At the DFT (r2SCAN) level, monoclinic OSe2Y2 (C2/m) shows a magnetic moment of 0.00 μB per atom.

Measurements on K3GaF6 (Fm-3m) find a volume of 16.26 Å³/atom (diffraction). At the DFT (r2SCAN) level, K3GaF6 (Fm-3m) shows a volume of 16.4 Å^3/atom.

At the DFT (r2SCAN) level, orthorhombic CdLi4O3 (Imm2) shows a volumetric mass density of 3.72 g/cm³, a formation energy with respect to competing phases of 88 meV/atom and a cohesive energy (E_coh) of 3.70 eV per atom.

At the G0W0 from HSE06 level, rhombohedral B6Ba2MnO12 (R-3) shows a smallest direct QP gap between same-spin bands from one-shot GW on HSE06 of 7.00 eV, a CBM exchange splitting (G0W0, HSE06 starting point) of 0.06 eV, a G₀W₀(HSE06) fundamental gap of 6.75 eV and an exchange splitting of the valence band maximum from G0W0 on top of HSE06 of 1.91 eV.

According to DFT (r2SCAN), tetragonal Ga5Mn2Sc (P4/mmm) has a volumetric mass density of 6.66 g/cm³, a formation energy with respect to competing phases of 33 meV/atom, a cohesive energy (E_coh) of 3.43 eV per atom and a D(EF) of 0.46 per eV per atom.

At the r²SCAN+DMFT at 600 K with a fixed double counting, paramagnetic level, TaMnCo4 (F-43m) shows a DMFT gap in the paramagnetic phase of 0.0 eV, an instantaneous on-site magnetic moment m_inst (DMFT) of 3.622 μB and a long-time local moment from DMFT of 3.43 μB.

At the DFT (r2SCAN) level, a (10-14)-oriented surface of rhombohedral AlN2Ti (R-3m) shows a workfunction of 2.68 eV.

At the DFT (r2SCAN) level, orthorhombic CCo2GeHo2 (Immm) (remark: 4f moments left out) shows a maximum atomic magnetic moment μ_max of 0.75 μB, a volume magnetization μ0M of 0.00 T, an absolute spin polarisation at the Fermi level of 0.00 % and a min(E_non-FM) − EFM of -14 meV per magnetic atom.

At the hybrid DFT (HSE06) level, Sc2TeSe2 (Fddd) shows a calculated energy gap of 0.74 eV.

According to r²SCAN with the coupling to phonons, ZrIrSi (Pnma) has an electronic specific heat coefficient γ calculated with r2SCAN of 6.67 mJ/(mol K²).

At the r²SCAN+rVV10 level, cubic GaI3La3 (I4132) shows a calculated energy gap of 0.00 eV.

According to PBEsol+DMFT at 600 K with a fixed double counting, paramagnetic, tetragonal Fe7Ni5 (P4/mmm) (double counting: fixed, bands: pbesol, kelvin: 600) has a DMFT gap in the paramagnetic phase of 0.0 eV, a maximum persistent local magnetic moment along one axis in the paramagnetic state (DMFT) of 2.15 μB and a maximum root-mean-square z component of the instantaneous local moment in DMFT of 2.54 μB.